{"compound": "Na2Ti2Sb2O", "space_group": "I4/mmm", "method": "HSE06+D3", "μ_spin(Ti) [μB]": 0.61}
{"compound": "alpha-MnMoO4", "method": "revPBE", "lattice parameter a [angstrom]": 10.675, "unit cell dimension b [angstrom]": 9.731, "c [angstrom]": 7.222, "unit-cell angle β [deg]": 105.64, "measured": "a = 10.469, b = 9.516, c = 7.143 Å (single crystal, single-crystal X-ray diffraction, on the paper's own axes)"}
{"compound": "ScRh3", "space_group": "Pm-3m", "method": "revPBE", "V/N [Å3/atom]": 15.4, "measured": "volume 14.81 Å³/atom (diffraction)"}
{"compound": "alpha-Nb2C", "space_group": "Pnma", "method": "DFT (PBEsol)", "lattice parameter a [angstrom]": 10.875, "unit cell dimension b [angstrom]": 3.073}
{"compound": "Cs2ZnGe3S8", "space_group": "P21/c", "method": "DFT-LDA", "V/N [Å3/atom]": 25.2, "measured": "volume 27.55 Å³/atom (293 K, diffraction)"}
{"compound": "MnV2O4", "space_group": "Fd-3m", "method": "r2SCAN+rVV10", "isotropic modulus of rigidity [GPa]": 46.1, "polycrystalline elastic modulus E [GPa]": 127, "isotropic Poisson's ratio": 0.383, "c11 [GPa]": 219, "c12 [GPa]": 163, "c13 [GPa]": 163}
{"compound": "Sr2Nb2O7", "space_group": "Cmc21", "method": "DFT-LDA", "optical permittivity ε_opt": 4.88}
{"compound": "Co2SiO4", "space_group": "Pnma", "method": "r2SCAN meta-GGA", "cohesive energy E_coh [eV per atom]": 5.56}